DFT results

tantalum niobium vanadium nitride (TaNb2VN4) (space group Pmm2) was studied in TM, where its volume equals 10.3 Å³ per atom.
Within r2SCAN, copper indium antimonide (Cu2In2Sb) (space group P-3m1) is found to have a density of states within about 0.2 eV of the Fermi level of 0.399 states/eV per atom.
Within PBEsol, lead oxide (PbO2) (space group C2/m) is found to have a density of states within about 0.4 eV of the Fermi level of 0.363 states/eV per atom.
Within r2SCAN, Al2HfN (space group Immm) (remark: without LO-TO splitting) is found to have a highest zone-center phonon frequency of 470 cm⁻¹.
Ca6Pb2NF (space group Fm-3m) was studied in B3PW91, where its theoretical band gap equals 1.01 eV.
Within PET-MAD-S 1.6 (machine-learned potential), In2AlP2N (space group P3m1) is found to have a lowest optical phonon at the zone centre (negative if imaginary) of 46.90 cm⁻¹.
Mg3Zn3GeS8 (space group C2/m) was studied in SevenNet-0 (machine-learned potential) (remark: without LO-TO splitting), where its highest zone-center phonon frequency equals 302 cm⁻¹.
Within r2SCAN, Bi3SbO2Te4 (space group Cm) (in the unit cell of Bi3SbO2Se4) is found to have a lowest optical phonon at the zone centre (negative if imaginary) of 31.49 cm⁻¹.
In the lab, N2 (Pa-3) shows an optical gap of 8.5 eV (film, 6 K, VUV absorption). N (space group P-1) (external pressure of 2 GPa) was studied in r2SCAN+D3(BJ), where its theoretical smallest direct gap equals 7.415 eV.
Within PET-OMAD-S (machine-learned potential), potassium rhodium selenide (KRhSe2) (space group R3m) is found to have an elastic constant C44 of 25.38 GPa, a Poisson's ratio (Hill average) of 0.289, a longitudinal speed of sound in a polycrystal of 4.074 km/s, a transverse speed of sound in a polycrystal of 2.220 km/s and an elastic Debye temperature of 261.7 K.
Within PET-MAD-S 1.6 (machine-learned potential), Li4RaSb2 (space group R-3m) (-0.5% biaxial strain in the (0001) plane) is found to have a volume of 25.7 Å³ per atom.
Within PBEsol, intermetallic LaCu4Zn2 (space group I4/mmm) is found to have a resistivity at 300 K of 17.1 μΩ cm.